DFT results

With MACE-MPA-0 (machine-learned potential), we obtain for La6Al2O [Fm-3m] (-0.75% uniaxial strain along [110]) an energy relative to the unstrained cell of 0.275 meV/atom and a uniaxial stress, positive in tension of -0.417 GPa.

With DFT-r2SCAN, we obtain for diamond (C) (+3% biaxial strain parallel to (110), zero out-of-plane strain) a lowest optical phonon at the zone centre (negative if imaginary) of 1211 cm⁻¹, a mean electronic relative permittivity of 5.911 and a long-wavelength refractive index (mean over directions) of 2.431. Experiment gives unstrained C (diamond, Fd-3m) an electronic permittivity of 5.66 (square of optical refractive index) and a refractive index of 2.41 (at 600 nm).

With r2SCANh, we obtain for LiVO3 [Cm] a computed smallest direct gap of 4.181 eV. In the lab, LiVO3 (C2/c) shows a band gap of 3.1 eV (powder, 295 K, diffuse reflectance).

With TM, we obtain for FeAs2 [I4/mcm] a density of states within about 0.2 eV of the Fermi level of 0.606 states/eV per atom.